{"formula": "rock-salt LaSb", "sg": "Fm-3m, #225", "xc": "r2SCAN", "remark": "doubtful: it includes the strain energy of another functional's geometry", "enthalpy of formation [eV per atom]": -1.52, "experiment": "formation enthalpy = -1.353 eV/atom (300 K, direct-reaction isoperibol calorimetry)"}
{"formula": "molybdenum arsenide MoAs2", "sg": "C2/m, #12", "xc": "LAK", "remark": "doubtful: it includes the strain energy of another functional's geometry", "enthalpy of formation [eV per atom]": -0.15}
{"formula": "hafnium titanium carbide Hf2Ti6C5", "sg": "R-3m, #166", "xc": "r2SCAN", "enthalpy of formation [eV per atom]": -0.89}
{"formula": "ScGaO3", "sg": "Pnma", "xc": "PBEsol", "enthalpy of formation [eV per atom]": -2.76}
{"formula": "Y-Ni-Al compound YNiAl", "sg": "P-62m, #189", "xc": "LDA", "enthalpy of formation [eV per atom]": -0.64}
{"formula": "Rh-Pd compound RhPd", "sg": "R-3m, #166", "xc": "PET-OMat-S (machine-learned potential)", "enthalpy of formation [eV per atom]": 0.02}
{"formula": "rutile-type SiO2", "xc": "LDA", "remark": "doubtful: it includes the strain energy of another functional's geometry", "enthalpy of formation [eV per atom]": -3.05, "experiment": "formation enthalpy = -874.4 kJ/mol (stishovite, 298 K)"}
{"formula": "PbSnSe2Te", "sg": "R3m, #160", "case": "2D form, layer count 1", "xc": "rev-vdW-DF2", "enthalpy of formation [eV per atom]": -0.21}
{"formula": "cubic Y2O3", "sg": "Ia-3, #206", "xc": "LDA", "remark": "doubtful: it includes the strain energy of another functional's geometry", "enthalpy of formation [eV per atom]": -3.99, "experiment": "formation enthalpy = -1905.3 kJ/mol (298 K)"}
{"formula": "Co-Cu compound CoCu2", "sg": "Fm-3m, #225", "xc": "PBEsol", "enthalpy of formation [eV per atom]": 0.75}
{"formula": "2H-WS2", "sg": "P63/mmc", "case": "sheet, 1 layer", "xc": "LDA", "enthalpy of formation [eV per atom]": -1.01}
{"formula": "MgSiP2", "sg": "Pna21, #33", "xc": "r²SCAN+rVV10", "remark": "doubtful: it includes the strain energy of another functional's geometry", "enthalpy of formation [eV per atom]": -0.51}
{"formula": "In3Al2As2Sb3", "sg": "Imm2, #44", "xc": "LDA", "remark": "doubtful: it includes the strain energy of another functional's geometry", "enthalpy of formation [eV per atom]": -0.17}
{"formula": "zinc tungsten oxide ZnWO4", "sg": "C2/c, #15", "xc": "r²SCAN+rVV10", "enthalpy of formation [eV per atom]": -2.12, "experiment": "ZnWO4 (P2/c): formation enthalpy = -1231 kJ/mol (298 K, Kubaschewski's thermochemical tables)"}
{"formula": "MgCdSSe", "sg": "P3m1", "xc": "LDA", "remark": "doubtful: it includes the strain energy of another functional's geometry", "enthalpy of formation [eV per atom]": -0.97}
{"formula": "aluminum hydride AlH3", "sg": "Pnnm, #58", "xc": "LDA", "remark": "doubtful: it includes the strain energy of another functional's geometry", "enthalpy of formation [eV per atom]": -0.15, "experiment": "formation enthalpy = -7.1 kJ/mol (powder, DSC)"}